Computed values

ordered Nb0.5Ta0.5 (Cmmm) / GGA-PBEsol / computed band gap 0.00 eV
Ga6N5P (Cm) / r2SCAN+D4 / energy of formation -0.54 eV/atom
AgInS2 (silver indium sulfide) (P3m1) / GGA-PBEsol / lattice constant a 4.089 Å / lattice constant c 6.661 Å / density 4.938 g/cm³ / mean distance to the nearest neighbour 2.453 Å / shortest distance between two atoms 2.393 Å; vs measured: AgInS2 (chalcopyrite, I-42d): density 5 g/cm³ (low-temperature form)
Fe2Ni3 (Immm) / r²SCAN (remark: doubtful: it includes the strain energy of another functional's geometry) / energy of formation -0.09 eV/atom
TiSiC2 (P3m1), Nb-for-Ti substitution (site 3 of 3), 1 in 9 / r²SCAN / net spin moment of the cell 1 μB / largest spin moment on one atom 0.137 μB
Al3P2As (I-4m2), (100) surface, 7.9 Å film / PET-OMat-S (machine-learned potential) / surface energy 0.81 J/m2
PtPdTe4O10 (P-1), nanosheet, 2 layers / LDA / ionization energy 4.52 eV
CdMg2C3N6 (C2/m) / HSE06 (remark: doubtful: it includes the strain energy of another functional's geometry) / energy of mixing from MgCN2 and CdCN2 in the R-3m structure 6.100 meV/atom
Rh, (111) surface, 8.7 Å film / PW91 / density of states within about 0.2 eV of the Fermi level 1.738 states/eV per atom
Fe6Co3PdNi2 (Cmmm) / GGA-PBEsol / energy of formation 0.03 eV/atom
YMn6Sn4Ge2 (P6/mmm) / GGA-PBE / density of states within about 0.4 eV of the Fermi level 0.572 states/eV per atom / spin polarisation near the Fermi level -13.10 % / largest spin moment on one atom 2.224 μB; vs measured: ordered moment 2.19 μB (hexagonal, Ge on 2c, single crystal, for Mn, 1.5 K, single-crystal neutron diffraction)
WVS4 (P-6m2), neutral S vacancy (next to 3 W), 24-atom cell / LDA / density of states within about 0.4 eV of the Fermi level 0.452 states/eV per atom / net spin moment of the cell 0.004 μB / largest spin moment on one atom 0.001 μB
ordered In0.5Ga0.5P (P3m1), (11-20) surface, 6.0 Å film / PBEsol+D3 / electron affinity 4.40 eV
VOCl (Pmmn), nanosheet, 1 layer / PBE+D3(BJ) / cleavage energy 0.26 J/m2
CaH12O6I2 (P321), S-for-I substitution, 1 in 4 / PBE0@PBE (remark: doubtful) / computed widest gap near the Fermi level 2.336 eV
rutile-type RuO2, (001) surface, 6.2 Å film / GGA-PBE / surface energy 1.62 J/m2
α-AlLiO2 (R-3m), neutral missing Li atom, 64-atom cell, from the pure elements / GGA-PBE / defect formation energy 4.81 eV
Na6CdCl8 (Fm-3m), neutral Na interstitial, 30-atom cell / rSCAN / computed widest gap near the Fermi level 3.733 eV / computed gap between filled and empty levels 0.000 eV
GaNbO4 (gallium niobium oxide) (Cmmm) / r²SCAN / volume 10.9 Å³/atom; vs measured: GaNbO4 (C2): volume 12.59 Å³/atom (diffraction)
Hf2SnSiO8 (Pmmm), Bi-for-Hf substitution (site 2 of 2), 1 in 6 / GGA-PBE (remark: doubtful) / net spin moment of the cell 0.103 μB / largest spin moment on one atom 0.018 μB
β-Sn3N4, (10-10) surface, 7.6 Å film / r2SCAN+rVV10 (remark: doubtful: it includes the strain energy of another functional's geometry) / surface energy 1.59 J/m2
HfTiCN (P4/mmm) / GGA-PBE / density of states within about 0.2 eV of the Fermi level 0.313 states/eV per atom / mean Fermi velocity 6.383 10⁵ m/s / shear modulus (Hill average) 189.2 GPa / Young's modulus (Hill average) 453.9 GPa / elastic constant C11 475.1 GPa / elastic constant C12 142.4 GPa
SnMgIBr5, nanosheet / GGA-PBE (remark: doubtful) / ionization energy 6.83 eV
AlSb (aluminum antimonide) / PET-OMAD-S+D3(BJ) (machine-learned potential) / volume 28.2 Å³/atom; vs measured: volume 28.86 Å³/atom (diffraction)
Mg3SSe2 (P3m1), (11-20) surface, 4.1 Å film / r²SCAN / mean distance to the nearest neighbour 2.418 Å / distance between the film's outermost nuclei 2.692 Å / shortest distance between two atoms 2.330 Å
ZnSiN2 (P3m1), (11-20) surface, 9.2 Å film / HSE06@PBE / ionization energy 6.16 eV
Ta-Al compound TaAl12, (001) slab, about 8 Å thick / PW91 (remark: doubtful) / density of states within about 0.2 eV of the Fermi level 0.403 states/eV per atom
BiSnSbTe4 (R3m) / LDA / computed band gap 0.18 eV
ordered Ge0.4Si0.6 (P-1), In-for-Ge substitution (next to 2 Ge and 2 Si), 1 in 16 / GGA-PBEsol (remark: doubtful: it includes the strain energy of another functional's geometry) / substitution energy 0.81 eV
BaPtSi3 (barium platinum silicide) (I4mm), neutral missing Si atom (5-fold site), 25-atom cell, from the pure elements / PET-OMat-S (machine-learned potential) / defect formation energy 1.33 eV
Al2B4P3N3 (C2) / GGA-PBEsol (remark: doubtful: the cell and its end members may not have kept one structure) / energy of mixing from AlB2N3 and AlB2P3 in the I-4m2 structure 387.8 meV/atom
Cd3S2Se (P3m1), (11-20) surface, 8.5 Å film / HSE06@PBE / ionization energy 6.53 eV